Nb8Re [I4/mmm], at 8 GPa by r²SCAN+rVV10 → volume 17 Å³/atom
SiO2 [P21/c], -0.75% biaxial strain in the (100) plane by PET-OMAD-S (machine-learned potential) → volume 16 Å³/atom; vs experimental value: unstrained SiO2 (P3221): volume 12.56 Å³/atom (diffraction)